DFT results

Within PBEsol, MnIr3 (Cmcm) (-2% biaxial strain in the (001) plane) is found to have a maximum distance from Ir to its first-shell neighbors of 2.672 Å and an out-of-plane strain ε_⊥ for the (001) orientation of 1.258 %.
SbGa2P3 (I-4m2, no. 119) was studied in r2SCAN, where its cell volume per atom equals 23.4 Å³/atom.
Within PBE, MgGeN2 (P3m1, no. 156) ((0001)-plane biaxial strain: -1%) is found to have a calculated minimum direct band gap of 0.221 eV. In experiments on MgGeN2 (Pna21), the band gap is 4.28 eV (film, optical transmittance).
Within r2SCAN, Ca2CeWS6 (P4/mmm, no. 123) is found to have a calculated E_gap of 0.00 eV.
Within PET-OMAD-S (machine-learned potential), BaSrTi2O6 (P4mm) (-1% biaxial strain in the (110) plane) is found to have a cell volume per atom of 12.1 Å³/atom.
wurtzite LiF ((0001)-plane biaxial strain: +2%) was studied in PBEsol, where its minimum optical phonon frequency ω_min at the Γ point (imaginary modes negative) equals 165.2 cm-1, its relative permittivity ε_r (electronic contribution, averaged over directions) equals 1.906, its n_∞ (orientational average) equals 1.380 and its extraordinary minus ordinary refractive index equals 0.006. As measured, unstrained LiF (Fm-3m) has an electronic permittivity of 1.93 (low temperature) and a refractive index of 1.445 (single crystal, at 193.5 nm).
Within GFN1-xTB (tight binding), SnGe9 (Imm2, no. 44) is found to have a cell volume per atom of 25.0 Å³/atom.
Within PBE, HfN (P63/mmc) (+0.5% biaxial strain in the (0001) plane) is found to have a DOS at E_F of 0.279 states/eV per atom, a total energy per atom referenced to zero strain of 1.019 meV per atom and a ⟨σ_∥⟩ (tension positive) of 3.040 GPa.
Within TASK, W2SSe3 (P2/m, no. 10) is found to have a calculated E_gap of 1.14 eV.
Within PET-OMAD-S (machine-learned potential), Sc4AlN5 (R-3m, no. 166) is found to have a polycrystalline shear modulus in the Voigt-Reuss-Hill approximation of 154.5 GPa, an isotropic Young's modulus in the Voigt–Reuss–Hill (VRH) scheme of 371.8 GPa, an elastic stiffness c11 of 428.3 GPa, an elastic stiffness c12 of 104.4 GPa, an elastic stiffness c13 of 93.80 GPa and an elastic stiffness c33 of 436.9 GPa.
MnFePd3Ni3 (Pmm2, no. 25) (under uniaxial strain of +2.4% in the [001] direction) was studied in PBEsol, where its a equals 3.663 Å, its b-axis length equals 3.695 Å, its unit-cell parameter c equals 7.453 Å, its ρ equals 9.978 g/cm3, its mean distance to the closest neighbouring atom equals 2.573 Å and its minimum first-shell coordination distance d_min of Pd equals 2.563 Å.
Within PBE+D4, cubic double perovskite Sr2AlSbO6 (under uniaxial strain of +1.5% in the [110] direction) is found to have an orientationally averaged effective hole mass (harmonic average) of 0.980 m₀, a total energy per atom referenced to zero strain of 2.208 meV per atom and a stress along the uniaxial loading direction (positive for tension) of 3.840 GPa.
Within SevenNet-0 (machine-learned potential), HfVO4 (Cmmm, no. 65) (under uniaxial strain of +0.8% in the [100] direction) is found to have a cell volume per atom of 11.6 Å³/atom.
Within WC, Rh2O3 (R-3c, no. 167) (+1.5% biaxial strain in (10-10), no Poisson relaxation) is found to have a calculated E_gap of 0.53 eV. Measurements on unstrained Rh2O3 (I, R-3c) find a band gap of 1.4 eV.
Within PET-OMAD-S (machine-learned potential), InAlSe3 (P63/mmc) is found to have a minimum optical phonon frequency ω_min at the Γ point (imaginary modes negative) of -81.06 cm-1.
Within PET-OMat-S (machine-learned potential), Ta3WSi8 (C2, no. 5) (remark: doubtful) is found to have a polycrystalline shear modulus in the Voigt-Reuss-Hill approximation of 63.91 GPa, an isotropic Young's modulus in the Voigt–Reuss–Hill (VRH) scheme of 170.2 GPa, a Poisson's ratio (Voigt–Reuss–Hill average) of 0.332, an isotropic aggregate V_P of 5.333 km/s, a polycrystalline transverse sound velocity of 2.676 km/s and a Debye temperature (elastic) of 364.3 K.
W3MoSe8 (P63/mmc) was studied in PBE+D3(BJ), where its cell volume per atom equals 19.8 Å³/atom.
Within GFN1-xTB (tight binding), an atomically thin sheet of WS2 (uniaxially strained in-plane by +3.2%, normal to a shortest lattice vector) (remark: without LO-TO splitting) is found to have a highest-frequency Γ mode without LO–TO splitting of 442 cm-1.
Hf2SnSiO8 (I-4m2, no. 119) ((001)-plane biaxial strain: -1%) was studied in PBEsol, where its calculated E_gap equals 3.51 eV.
Within LDA, Ca2AuInO4 (P4/mmm, no. 123) is found to have a DOS within ~0.2 eV of E_F of 0.147 states/eV per atom.
Sr2AsF (P4/mmm, no. 123) ((001)-plane biaxial strain: -3%) was studied in PBEsol (remark: doubtful), where its total energy per atom referenced to zero strain equals 23.50 meV per atom.
La2FeAlO6 (P4/mmm, no. 123) (pressure: 1.5 GPa) was studied in PBE, where its cell volume per atom equals 11.2 Å³/atom.
Pb2HfNbO6 (P4/mmm) (+2.25% biaxial strain in the (100) plane, other dimensions held) was studied in PBEsol (remark: doubtful), where its DOS within ~0.2 eV of E_F equals 0.351 states/eV per atom.
Within PBE, L12 Fe3Pt (Pm-3m, no. 221) is found to have a DOS within ~0.2 eV of E_F of 1.122 states/eV per atom, a mean Fermi speed of 3.089 10⁵ m/s, a spin polarisation near the Fermi level of -61.05 % and a maximum local spin moment of 2.720 μ_B. When it is measured, the ordered moment is 2.7 μB (for Fe).